Crystal  Space group  System  Method  Remark  Result
HO–Si–NH–Si(O)(O)–OH surface dimer under +0.5% strain  -  -  GGA-PBE  -  destabilization energy from strain and crowding -0.11 eV per dimer; ionization potential 4.27 eV
Tl2BeSiO4  R3  -  r²SCAN  -  total magnetic moment per atom 0.00 μB per atom
(2 0 -1)-oriented Ce7N8Te2 surface  C2/m  -  r²SCAN+rVV10  -  ionization potential (IP) 4.17 eV
aluminum-doped 4H-SiC with a doping concentration of 10^17.7 cm⁻³, annealed at 1950 °C after growth at 2200 °C, an anion share of 1 and a hydrogen pressure of 10^−2.5 bar  -  -  VASP (PBEsol with hybrid band edges)  hydrogen from H2 or its compound with the anion, whichever gives it the lower chemical potential  log₁₀ of the valence-band hole concentration in cm⁻³ 15.64; log₁₀ of the charge carried by compensating defects in e per cm³ 15.04; log₁₀ of the solubility C_sol in cm⁻³ 20.36; supersaturation in energy terms -1.90 eV
silicon alloyed with 10% germanium and grown at 800 °C with 10^19.25 gallium atoms per cubic centimeter  -  -  HSE with exchange set by host (25% Si, 33% Ge)  an upper limit  log₁₀ of the charge carried by compensating defects in e per cm³ 12
Sr3GdRhO6  R-3c  -  r²SCAN  -  cell volume per atom 14.4 Å³ per atom
Ge: germanium with 2 O added and 1 Ge removed, in charge state −2, structure 58caa9  -  -  Ours   (PBEsol)  -  energy relative to the starting structure -0.11 eV
(1 1 -2)-oriented HfZr2 surface  C2/m  -  r²SCAN  -  surface energy γ 1.92 J m-2
LiPO3  R3c  -  r²SCAN  -  total magnetic moment per atom 0.00 μB per atom
Tb3Th3Al12H  P3m1  nonmagnetic calculation  r²SCAN  -  density 6.25 g/cc; density of states at the Fermi level 0.206 per eV per atom
KBaCa2Sb2F  P4/nmm  -  r²SCAN  -  cell volume per atom 33.4 Å³ per atom
Ba3SiO  Cmcm  -  a learned potential, on a structure that the potential relaxed and DFT didn't  -  mean atomic volume of the structure optimised with a machine-learned potential and not with DFT 29.94 Å³ per atom; energy of formation ΔE_f from a machine-learned interatomic potential at the geometry optimized with that potential rather than DFT -1.250 eV/atom; MLP-predicted formation energy with respect to competing phases for a structure relaxed by the MLP only, without DFT 162 meV/atom
Ta4N5  I4/m  -  r²SCAN+rVV10  -  cell volume per atom 11.1 Å³ per atom
Pa3O6Cl  R-3m  -  GGA-PBE  -  maximum local magnetic moment 0.59 μB; magnetisation μ_0M 0.15 T; magnitude of the spin polarization at the Fermi level 80 %; energy gain of the FM state over the most stable alternative spin configuration 0.0 meV per magnetic atom
TlCd2Cl7  R-3m  -  r²SCAN+rVV10  -  cell volume per atom 28.7 Å³ per atom
SrNbF7  P312  -  r²SCAN  -  density 3.26 g/cc; energy relative to competing phases 134 meV/atom; cohesive energy 5.19 eV/atom
−2%-strained GaN heterostructure with two AlN monolayers and then four GaN/AlN monolayer pairs, a top layer of HfN and indium in plane 2 of the channel  -  -  Ours   (PBE)  planes in order from the GaN  2DEG density 16.9 10¹²/cm²; smallest buckling of any nitride plane 0.61 Å; 2DEG depth z_2DEG 3.74 Å; intersubband spacing 1.01 eV
Ag9Au2Sb  C2/m  -  GGA-PBEsol  -  E_f 0.01 eV/atom
KBa2Br5  P21/c  -  an estimate of Eu²⁺'s light (r²SCAN+U ΔSCF and a learned potential's force constants, scaled to measurement)  -  estimated E_em(Eu²⁺, 5d → 4f) 2.94 eV
NaBaAs  P4/nmm  -  r²SCAN+rVV10  -  E_f -1.06 eV/atom
TmAgS2  I41md  -  a learned potential, on slabs that it relaxed and DFT didn't  -  mean surface energy γ of the equilibrium morphology (slabs relaxed by ML force field, not by DFT) 0.63 J m-2; area fraction of the dominant facet family in the Wulff shape (MLIP-relaxed slabs, no DFT relaxation) 74 %; flatness of the Wulff construction from slabs optimized with a machine-learned interatomic potential and not with DFT 1; elongation of the Wulff construction from slabs optimized with a machine learning interatomic potential but not with DFT 1.02; sphericity of the equilibrium crystal shape from slabs relaxed with a machine-learning potential rather than DFT 0.90
SmMgNi4  F-43m  -  r²SCAN  4f moments left out  maximum local magnetic moment 0.21 μB; magnetisation μ_0M 0.09 T; magnitude of the spin polarization at the Fermi level 46 %; energy gain of the FM state over the most stable alternative spin configuration 5 meV per magnetic atom
La3InO6  R-3  -  r²SCAN  -  cell volume per atom 16.9 Å³ per atom
Ba2CaH6  P-62m  -  r²SCAN  -  theoretical minimum direct band gap 3.66 eV
(1 2 1)-oriented Ca2NdMg4Ge4 surface  Immm  -  r²SCAN  -  surface energy γ 0.73 J m-2
Ti3Nb2Si3  P63/mcm  -  r²SCAN  -  E_f -0.72 eV/atom
425 °C-annealed MoS2 with a WS2 content of 50% and niobium doping of 10^19.1 cm⁻³ (growth conditions: 900 °C, anion share 0.4, 10^−3.5 bar hydrogen)  -  -  Ours   (r²SCAN)  hydrogen from H2 or its compound with the anion, whichever gives it the lower chemical potential; in holes, at the solubility limit  log10 of the doping limit in cm⁻³ 20.46
Co2BeSi  Fm-3m  -  r²SCAN  -  cell volume per atom 9.4 Å³ per atom
Zr on nitride planes Al·Al·Al·Al·Al·Ga·Ga·Ga·Ga·Ga on GaN at +0.5% strain, In in channel plane 4  -  -  GGA-PBEsol  planes in order from the GaN  2DEG density 13.4 10¹²/cm²; average potential barrier height 1.24 eV; smallest buckling of any nitride plane 0.56 Å; 2DEG depth z_2DEG 7.66 Å; intersubband spacing 0.952 eV
(0 0 1)-oriented Tl(BF4)F2 surface  P21/c  -  band alignment in G0W0 (on r²SCAN's bands)  -  quasiparticle ionisation energy (IE) from G_0W_0 12.77 eV; G0W0 electron affinity of the most stable surface 7.71 eV
three-coordinate oxygen vacancy neighboring scandium in the polar HfO2 polymorph at a relative chemical potential Δμ(O) of −3 eV  -  -  Ours   (r²SCAN, Freysoldt)  -  relaxation energy E_rel of the first electron 1.00 eV; optical trap depth of the first electron 2.86 eV; effective correlation energy U 0.539 eV; E_b 0.860 eV
wolframite-type MgMoO4  -  -  r²SCAN+rVV10  -  total magnetic moment per atom 0.00 μB per atom